CoAuCu in P3m1 (+2% biaxial strain in the (11-20) plane) was studied in r2SCAN+rVV10, where its magnetization M equals 0.64 μ_B/atom. Experimentally, unstrained Ni3Al (Pm-3m) has a saturation moment per atom of 0.0563 μB (magnetization measurement). Within HISS, L12 Ni3Al (+3.6% biaxial strain in the (110) plane, other dimensions held) is found to have a magnetization M of 0.32 μ_B/atom. Within SCAN+rVV10, Cd2MnS3 in P6_3mc (on the lattice of Cd2ZnS3) is found to have a magnetization M of 0.83 μ_B/atom. In experiments on As2CuO4 (P42/mbc), the net moment is 0.15 μB/atom (at 1.85 K, by SQUID magnetometry, on randomly oriented crystals). As2CuO4 in P4/ncc was studied in GGA-PBEsol (remark: not the ground state), where its magnetization M equals 0.13 μ_B/atom.